Computed values

When KCu4S3 (P4/mmm, No. 123) ((001) plane strained biaxially by +2%) is calculated with hybrid DFT (HSE06), the theoretical band gap is 0.0 eV. Experiment gives unstrained KCu4S3 (P4/mmm) a band gap of 0 eV (metallic, no gap). When iron disilicide (FeSi2) (Cmce, No. 64) ((100) plane strained biaxially by -3%) is calculated with TASK, the hole mass (harmonic mean over directions) is 0.824 m_e. Measurements on unstrained FeSi2 (Cmce) find a hole mass of 0.9 m_e (multi-band fit to Udono's measured conductivity). We ran DFT (r2SCAN) on HfPdAgAl (F-43m, No. 216) and found that its bulk modulus is 151 GPa. When Au2SnBi (P-6m2) is calculated with rMS-RPBEl (remark: doubtful: it includes the strain energy of another functional's geometry), the formation energy is -0.1 eV/atom.